Simulation summary

NbNiSi (space group F-43m), at 1.5 GPa
functional: PET-OMAD-S (machine-learned potential)
remark: without LO-TO splitting
highest optical phonon frequency at Γ: 305 1/cm

layered hexagonal aluminium nitride
functional: PBE+D3(BJ)-ATM
remark: without LO-TO splitting
highest optical phonon frequency at Γ: 694 1/cm
experiment: AlN (F-43m): highest zone-centre phonon = 646 cm⁻¹ (film, infrared spectroscopic ellipsometry)

Heusler MnRu2Si (space group Fm-3m)
functional: GGA-PBEsol
remark: without LO-TO splitting
highest optical phonon frequency at Γ: 308 1/cm

NaO4I (space group I41/a)
functional: CHGNet 0.3.0 (machine-learned potential)
remark: without LO-TO splitting
highest optical phonon frequency at Γ: 766 1/cm
experiment: highest zone-centre phonon = 847.3 cm⁻¹ (powder, 293 K, Raman)